DFT results

Task: estimate the r2SCAN+D3(BJ) result for the (010) face of BrF3K2Pd (space group #38) (19.8 Å film).
Answer: ionization potential 5.04 eV

Q: What does DFT-PBEsol give for the (010) surface of InGaB2As4 (space group P1) (7.4 Å film)?
A: The ionization potential is 5.05 eV.

Task: estimate the r2SCAN+D3(BJ) result for a sheet of HfSe2 (hafnium(IV) selenide) (space group #166) (4 layers).
Answer: ionization potential 5.86 eV

Q: What does hybrid DFT (HSE06) give for the (100) face of Mg2Se5Zn3 (space group #119) (6.1 Å film)?
A: The ionization potential is 6.23 eV.

Task: estimate the TASK result for the (100) face of LiNaO4Se (space group #82) (7.9 Å film).
Answer: ionization potential 7.85 eV

Task: estimate the BEEF-vdW result for the (100) face of Na2RbSe4Ta (space group #121) (11.3 Å film).
Answer: ionization potential 5.96 eV

Q: What does DFT-PBEsol give for the (110) face of Br2Cs (space group #139) (3.4 Å film)?
A: The ionization potential is 5.51 eV.

Q: What does DFT (LDA) give for the (10-10) face of InN (indium mononitride) (12.3 Å film)?
A: The ionization potential is 5.45 eV.

Q: What does DFT (r2SCAN) give for the (001) surface of Ta2TiO6 (space group P42/mnm) (8.9 Å film)?
A: The ionization potential is 4.36 eV.

Task: estimate the hybrid DFT (HSE06) result for the (010) face of AsB3PSb (space group #8) (6.8 Å film).
Answer: ionization potential 5.83 eV

Task: estimate the BLYP result for the (10-10) face of CuK5Sb2 (space group #166) (5.1 Å film).
Answer: ionization potential 0.58 eV

Measurements on SnI2 (C2/m) find an ionisation energy of 5.64 eV (film, UPS).
Q: What does MGGAC give for a sheet of SnI2 (stannous iodide) (space group #12) (1 layer)?
A: The ionization potential is 6.22 eV.

Q: What does DFT (r2SCAN) give for the (11-20) face of MgS4TeZn4 (space group #160) (3.9 Å film)?
A: The ionization potential is 6.21 eV.

Task: estimate the MGGAC result for a (101) film of LaOBr (lanthanum oxide bromide) (about 14 Å thick).
Answer: ionization potential 4.75 eV

Q: What does DFT-PBEsol give for the (11-20) face of Cl6LiPbRb (space group #149) (6.6 Å film)?
A: The ionization potential is 7.57 eV.

Task: estimate the DFT (r2SCAN) result for the (110) surface of In2NAs (space group Pmc21) (13.5 Å film).
Answer: ionization potential 5.14 eV